Simulation summary

Calculations on Al3Ru8Sn2Ta3 [P4/mmm, no. 123] with r2SCAN+rVV10 yield a net magnetic moment μ of 0.0 μB/atom. Calculations on the Al4Ba6IrO15Sc(100) surface [Pc, no. 7] with DFT-r2SCAN (remark: perhaps lowered by a distortion) yield a specific surface energy of 1.1 J/m². With DFT-r2SCAN, we obtain for orthorhombic BaCu2Se2 a volume per atom of 22 Å^3/atom. Experimentally, it has a volume of 21.75 Å³/atom (diffraction). Calculations on BaHKO2 [Cmcm, no. 63] with r2SCAN+rVV10 yield a ρ_calc of 4.14 g/cc, an energy relative to competing phases of 22 meV atom⁻¹ and a cohesive energy (E_coh) of 4.24 eV atom⁻¹. Calculations on Hf20Se12Sr [R-3m, no. 166] with DFT-r2SCAN yield a compression modulus of 118 GPa. Calculations on H2Hf3Te2 [I41/acd, no. 142] with DFT-r2SCAN yield a net magnetic moment μ of 0.0 μB/atom. Calculations on SbSeS5 [P1] with DFT-HSE06 yield a computed electronic band gap of 2.4 eV. Calculations on a neutral vacancy on the Ti sublattice in Ge2Si13Ti33 [I422, no. 97] (Ti-rich chemical potentials) with DFT-r2SCAN yield a ΔEf of -0.2 eV. Calculations on Fe3MnPd5 [C2, no. 5] with DFT-r2SCAN yield a volume per atom of 14 Å^3/atom. With DFT-HSE06, we obtain for ordered Hg0.5Cd0.25Zn0.25S [I-42m, no. 121] a computed electronic band gap of 1.4 eV. Calculations on InKTe2 [I4/mcm, no. 140] with r2SCAN+rVV10 yield a volume per atom of 34 Å^3/atom. When it is measured, the volume is 33.53 Å³/atom (diffraction). With DFT-HSE06, we obtain for Bi2MgO4 [P42/mbc, no. 135] a computed direct gap Eg^dir of 3.49 eV, a ρ_calc of 7.39 g/cc and an energy relative to competing phases of 7 meV atom⁻¹. Calculations on Mg4O5V [I4/m, no. 87] with DFT-HSE06 yield a computed electronic band gap of 3.2 eV. With r2SCAN+U, we obtain for Bi2NiO6 [P42/mnm] a volume per atom of 13 Å^3/atom. With DFT-r2SCAN, we obtain for LiF [P63/mmc] a formation energy of -3.1 eV atom⁻¹. Experiment gives LiF (Fm-3m) a formation enthalpy of -612 kJ/mol (standard enthalpy). Calculations on N7Sc5Ti4 [Cm, no. 8] with DFT-r2SCAN yield a ρ_calc of 4.51 g/cc, an energy relative to competing phases of 69 meV atom⁻¹, a cohesive energy (E_coh) of 6.36 eV atom⁻¹ and a DOS at the Fermi level of 0.33 per eV per atom. Calculations on YTcSi2 [Cmcm] with DFT-r2SCAN yield a formation energy of -0.7 eV atom⁻¹. With r2SCAN+rVV10, we obtain for dimorphite (As4S3) [Pnma] a shear modulus of 6 GPa and an E-modulus of 16 GPa. With DFT-r2SCAN, we obtain for Ba2Sr4Cr2Ge3WO18 [P-3m1] a volume per atom of 12 Å^3/atom. With DFT-r2SCAN, we obtain for wurtzite BSb a shear modulus of 94 GPa and an E-modulus of 217 GPa. With r2SCAN+U, scaled to measurement, we obtain for GaGe2Lu3Mg2O12 [I41/a, no. 88] a Mn²⁺ luminescence energy from r2SCAN+U of 2.24 eV. Calculations on B12O2RbSc3Zr4 [P-6m2, no. 187] with DFT-r2SCAN yield a compression modulus of 190 GPa. With DFT-r2SCAN, we obtain for Hf3Os4Sn [Im-3m, no. 229] a shear modulus of 131 GPa and an E-modulus of 332 GPa. Calculations on Cs2F3H3NaY [R-3m, no. 166] with DFT-r2SCAN yield a ρ_calc of 3.62 g/cc, an energy relative to competing phases of 54 meV atom⁻¹ and a cohesive energy (E_coh) of 3.59 eV atom⁻¹. Calculations on RaNi4O8 [R-3m] with r2SCAN+U yield a compression modulus of 95 GPa. With DFT-r2SCAN, we obtain for the Li2S2Se2SnZn(010) surface [Pc, no. 7] a valence band maximum below the vacuum level of 6.2 eV. Calculations on Tl2TiF6 [C2/m] with DFT-r2SCAN yield a formation energy of -3.0 eV atom⁻¹. With DFT-r2SCAN, we obtain for the CsS6Sc3Th2(0001) surface [R-3m, no. 166] a specific surface energy of 0.3 J/m². With r2SCAN, Reuss's bound at 300 K, we obtain for MgN2W [P63/mmc, no. 194] a bulk modulus (Reuss bound) at 300 K calculated with r²SCAN of 267.9 GPa. With r2SCAN+rVV10, we obtain for LiO6SbSnZn [R3, no. 146] a volume per atom of 11 Å^3/atom. Calculations on a neutral vacancy on the Si sublattice in 3C-CSi (Si-rich chemical potentials) with DFT-r2SCAN yield a ΔEf of 7.6 eV. With DFT-r2SCAN, we obtain for Mg2Cr8Ir4Pd9Ag [P4/mmm] a ρ_calc of 10.98 g/cc, an energy relative to competing phases of -3 meV atom⁻¹, a cohesive energy (E_coh) of 4.44 eV atom⁻¹ and a DOS at the Fermi level of 0.46 per eV per atom.